Simulation summary

Calculations on face-centered cubic Co with DFT-PBE yield a θ<sub>D</sub> from elastic constants of 512.5 K. In the lab, Co (Fm-3m) shows a Debye temperature of 410 K (cubic). Calculations on ordered In<sub>0.5</sub>Ga<sub>0.5</sub>Sb (R-3m) with DFT-PBE yield a θ<sub>D</sub> from elastic constants of 159.8 K. Calculations on B2 TiCo (Pm-3m) with DFT-PBE yield a θ<sub>D</sub> from elastic constants of 446.5 K. Experiment gives it a Debye temperature of 400 K (from elastic constants, quoted from Siethoff). Calculations on ZnHfO3 (R3c) with DFT-PBE yield a θ<sub>D</sub> from elastic constants of 459.7 K. With DFT-PBE, we obtain for wurtzite SiC a θ<sub>D</sub> from elastic constants of 1142 K. When SiC (3C, F-43m) is measured, the Debye temperature is 1200 K. With DFT-PBE, we obtain for B2 CoFe (Pm-3m) a θ<sub>D</sub> from elastic constants of 490.5 K. Calculations on bct In with DFT-PBEsol yield a θ<sub>D</sub> from elastic constants of 88.30 K. When In (I4/mmm) is measured, the Debye temperature is 108 K (low-temperature value). Calculations on Al<sub>3</sub>PAs<sub>2</sub> (I-4m2) (fixed Ga<sub>3</sub>PAs<sub>2</sub> cell) with DFT-PBE yield a θ<sub>D</sub> from elastic constants of 424.1 K. With DFT-PBE, we obtain for wurtzite GaAs (P6<sub>3</sub>mc) a θ<sub>D</sub> from elastic constants of 318.8 K. When GaAs (zincblende, F-43m) is measured, the Debye temperature is 344 K (300 K). With DFT-PBE, we obtain for In<sub>2</sub>Ga<sub>2</sub>AlSb<sub>5</sub> (Imm2) (remark: doubtful) a θ<sub>D</sub> from elastic constants of 222.1 K. Calculations on ordered Sn<sub>0.3</sub>Ge<sub>0.4</sub>Si<sub>0.3</sub> (Cm) with PET-MAD-S 1.6 (machine-learned potential) yield a θ<sub>D</sub> from elastic constants of 292.7 K. Calculations on Ba<sub>2</sub>NbTiO<sub>6</sub> (P4/mmm) with DFT-PBE yield a θ<sub>D</sub> from elastic constants of 553.7 K.